DFT results

With PBEsol, we obtain for ZnCdSeTe in P3m1 (+1% biaxial strain in the (11-20) plane) a unit-cell parameter a of 4.305 Å, a unit-cell edge length c of 21.44 Å, a crystal density of 5.617 g/cm³, a nearest-neighbor distance averaged over all atoms of 2.581 Å, a shortest Cd nearest-neighbour distance of 2.630 Å and a longest Cd–neighbour distance in the first coordination sphere of 2.819 Å. With HSE06@PBE, we obtain for ZnCdSSe in P3m1 (-2.4% uniaxial strain parallel to [0001]) a calculated VBM–CBM gap of 2.41 eV. When Cd0.5Zn0.5S0.5Se0.5 (wurtzite, P63mc) is measured, the band gap is 2.45 eV (film, 300 K, optical transmission).